When osbornite (TiN) is calculated with r²SCAN, the bulk modulus B0 is 296 GPa. In experiments on it, the bulk modulus is 318 GPa (rock-salt).
When Mg3SeTe2 in P3m1 (-1% equibiaxial strain in (0001)) is calculated with GGA-PBEsol, the strain energy is 1.343 meV per atom and the mean in-plane stress (negative in compression) is -0.685 GPa.
When La2ScLuO6 in P3m1 is calculated with DFT-LDA (remark: doubtful: it includes the strain energy of another functional's geometry), the formation energy per atom is -3.67 eV atom⁻¹.
When CuAl in P-6m2 (-0.75% uniaxial strain along [0001]) is calculated with DFT-LDA, the N(E) within ~0.2 eV of EF is 0.224 states/eV per atom, the average Fermi velocity is 8.626 10⁵ m/s, the strain energy is 0.517 meV per atom and the longitudinal stress in uniaxial tension (+) or compression (−) is -1.860 GPa.
When SnSiGe2 in R-3m (+1.5% equibiaxial strain in (0001)) is calculated with GGA-PBE, the volume per atom is 26.4 Å^3/atom.
When a sheet of InGaTe2 is calculated with GGA-PBE (remark: doubtful), the CBM depth below vacuum is 4.15 eV.
When a sheet of Sc2Se2Te (ε_biax = +1.2% in plane) is calculated with GGA-PBEsol, the mean NN distance is 2.687 angstrom, the thickness between the outermost atoms is 6.358 angstrom, the shortest Se–X distance (X in the first shell) is 2.606 angstrom and the longest Se bond length in the first coordination shell is 2.606 angstrom.
We ran PBE+D3 on CdZn3O4 in P3m1 and found that its volume per atom is 13.2 Å^3/atom.
We ran PBE+D3(BJ) on Sb2Te3 in R-3m and found that its GH is 25.80 GPa, its Hill-averaged Young's modulus is 63.95 GPa, its single-crystal elastic constant C11 is 81.43 GPa, its single-crystal elastic constant C12 is 20.05 GPa, its single-crystal elastic constant C13 is 28.67 GPa and its single-crystal elastic constant C33 is 53.92 GPa. As measured, Sb2Te3 (R-3m) has a shear modulus of 18 GPa (polycrystal, 300 K, resonant ultrasound) and a Young's modulus of 45 GPa (polycrystal, 300 K, resonant ultrasound).
We ran AM05 on ZrWN2 in P-6 (-1% equibiaxial strain in (10-10)) and found that its volume per atom is 11.4 Å^3/atom.
When Li2CdSnSi2 in R3m is calculated with GGA-PBEsol, the N(E) within ~0.2 eV of EF is 0.172 states/eV per atom.
We ran r²SCAN on Lu2TaNbO8 in P2 and found that its volume per atom is 11.9 Å^3/atom.
We ran PBEsol+D3(BJ) on Cs2ClBr in P4/mmm (-1.5% biaxial strain in the (001) plane) and found that its calculated direct band gap is 4.709 eV.
When Pb2SSe in P3m1 is calculated with PET-OMat-S (machine-learned potential), the volume per atom is 35.2 Å^3/atom.
We ran r²SCAN on NbCo6Ge3Si3 in P6mm and found that its N(E) within ~0.4 eV of EF is 0.545 states/eV per atom.
We ran GGA-PBEsol on ScAl3N4 in Pm and found that its formation energy per atom is -1.52 eV atom⁻¹.
We ran GGA-PBE on HfW2N3 in P-3m1 and found that its unit-cell parameter a is 3.079 angstrom, its lattice parameter c is 7.844 angstrom, its calculated density is 15.17 g cm⁻³, its mean NN distance is 2.184 angstrom, its shortest W–X distance (X in the first shell) is 2.160 angstrom and its longest W bond length in the first coordination shell is 2.261 angstrom.
When NbWMo2S8 in P3m1 (+1.5% equibiaxial strain in (0001)) is calculated with PBE+D3(BJ) (remark: doubtful: the average over energy may be far from the value at the Fermi level itself, and can even change the other way), the N(E) within ~0.4 eV of EF is 0.191 states/eV per atom.
When MnCoPd6 in P4/mmm is calculated with GGA-PBEsol, the volume per atom is 14.0 Å^3/atom.
When HgB2CSn in Pmn21 is calculated with GGA-PBEsol, the calculated density is 7.526 g cm⁻³, the mean NN distance is 2.001 angstrom, the unit-cell parameter a is 2.872 angstrom, the lattice parameter c is 4.800 angstrom and the ⟨dNN⟩ (Sn site, 4-fold coordination) is 2.442 angstrom.
We ran GGA-PBEsol on Ni3Cu5 in Cm (+1.5% biaxial strain in the (001) plane) (remark: doubtful) and found that its N(E) within ~0.2 eV of EF is 0.784 states/eV per atom.
We ran PET-OMat-S (machine-learned potential) on Cd2Hg2SSeTe2 in Pmm2 and found that its bulk modulus B0 is 39 GPa.
We ran GGA-PBEsol on Be2MnScSi2 in P-3m1 (at 4 GPa) and found that its unit-cell parameter a is 3.806 angstrom, its lattice parameter c is 5.525 angstrom, its calculated density is 4.170 g cm⁻³, its mean NN distance is 2.332 angstrom and its ⟨dNN⟩ (Mn site, 12-fold coordination) is 2.481 angstrom.
When CrFe2CoNi8 in P4/mmm is calculated with MEAM (force field) (remark: without LO-TO splitting), the maximum zone-center phonon frequency (no LO-TO splitting) is 300 1/cm.
We ran GGA-PBEsol on Bi3InO4Se2 in Amm2 and found that its volume per atom is 17.7 Å^3/atom.
We ran MACE-MPA-0 (machine-learned potential) on Mn2CoNiSb2 in R3m and found that its single-crystal elastic constant C44 is 58.82 GPa, its Poisson's ratio (Voigt–Reuss–Hill average) is 0.262, its longitudinal wave speed cL in a polycrystal is 5.004 km/s, its vt (polycrystal) is 2.841 km/s and its Debye temperature from elastic wave velocities is 365.5 K.
When Ti3W3Zn4 in Amm2 is calculated with PET-OMAD-S (machine-learned potential), the formation energy per atom is 0.10 eV atom⁻¹.
When In4SbAs2P in P-42m is calculated with PET-OMat-S (machine-learned potential), the formation energy per atom is -0.18 eV atom⁻¹.
We ran r²SCAN on BaMg14Ga in Amm2 (+1% equibiaxial strain in (010)) and found that its volume per atom is 24.5 Å^3/atom.
When MgZn3O4 in P3m1 (biaxially strained by +1% in the (0001) plane, cell otherwise fixed) is calculated with DFT-LDA, the calculated E_gap is 1.39 eV. In experiments on Mg0.25Zn0.75O (alloy, wurtzite, P63mc), the band gap is 3.8 eV (film, 300 K, optical absorption).
When Zr4Hf3N7 in C2/m (biaxially strained by +3% in the (001) plane, cell otherwise fixed) is calculated with MACE-MPA-0 (machine-learned potential), the strain energy is 36.29 meV per atom and the mean in-plane stress (negative in compression) is 14.99 GPa.
We ran LAK on CdAs in P63mc and found that its N(E) within ~0.2 eV of EF is 0.519 states/eV per atom and its average Fermi velocity is 6.427 10⁵ m/s.